First-principles data

1. Pb4SSe3 in Pmm2: rev-vdW-DF2 (remark: doubtful) mean electron effective mass 0.14 m_e
2. WMoSi4 in P2: HSEsol (remark: doubtful: the step to a band edge, which was taken from another method's bands, may not hold here) calculated smallest direct gap 1.039 eV
3. rock salt MgTe, +0.5% biaxial strain in the (001) plane: GGA-PBE volume 27.7 Å³/atom; vs measured: unstrained MgTe (P63mc): volume = 33.00 Å³/atom (diffraction)
4. In2Al5P2As5 in R3m: LAK (remark: doubtful: it includes the strain energy of another functional's geometry) formation energy -0.55 eV/atom
5. TlInClBr in P4mm: GGA-PBEsol (remark: doubtful) mean electron effective mass 0.16 m_e
6. SnGe2O6 in C2, -1.2% biaxial strain in the (001) plane: GGA-PBE (remark: doubtful) hole mass (harmonic mean over directions) 5.676 m_e
7. VSe in P63/mmc: DFT-LDA density of states within about 0.2 eV of the Fermi level 1.045 states/eV per atom, mean Fermi velocity 2.379 10⁵ m/s, spin polarisation near the Fermi level 44.27 %, largest spin moment on one atom 1.962 μB
8. BN, two-dimensional structure: r²SCAN+D3(BJ)-ATM lowest optical phonon at the zone centre (negative if imaginary) 828.6 cm⁻¹
9. Co3Pt2Cu3 in P-4m2: GGA-PBEsol density of states within about 0.2 eV of the Fermi level 1.113 states/eV per atom, spin polarisation near the Fermi level -65.43 %, largest spin moment on one atom 1.769 μB
10. GeSi11 in C2: DFT-LDA hole mass (harmonic mean over directions) 0.211 m_e
11. A15 Mo3Ge in Pm-3n: GGA-PBE density of states within about 0.2 eV of the Fermi level 0.540 states/eV per atom
12. ZrCd3 in Pm-3m: PET-MAD-S 1.6 (machine-learned potential) bulk modulus 72 GPa
13. Nb2WMoS8 in Pmm2: r²SCAN (remark: doubtful: it includes the strain energy of another functional's geometry) formation energy -1.06 eV/atom
14. GaAlNP in Pmm2, -0.75% uniaxial strain along [100]: GGA-PBEsol longest distance from Al to its first shell of neighbours 1.954 Å, mean transverse strain 0.227 %
15. CdSn2O3 in C2/m, +1.2% uniaxial strain along [010]: r²SCAN+D3(BJ)-ATM hole mass (harmonic mean over directions) 1.460 m_e, energy relative to the unstrained cell 1.210 meV/atom, uniaxial stress, positive in tension 1.843 GPa
16. ScAlO3 in R32: SevenNet-l3i5+D3(BJ) (machine-learned potential) bulk modulus 204 GPa; vs measured: ScAlO3 (Pnma): bulk modulus = 218 GPa (isothermal equation of state from diffraction to 5.2 GPa)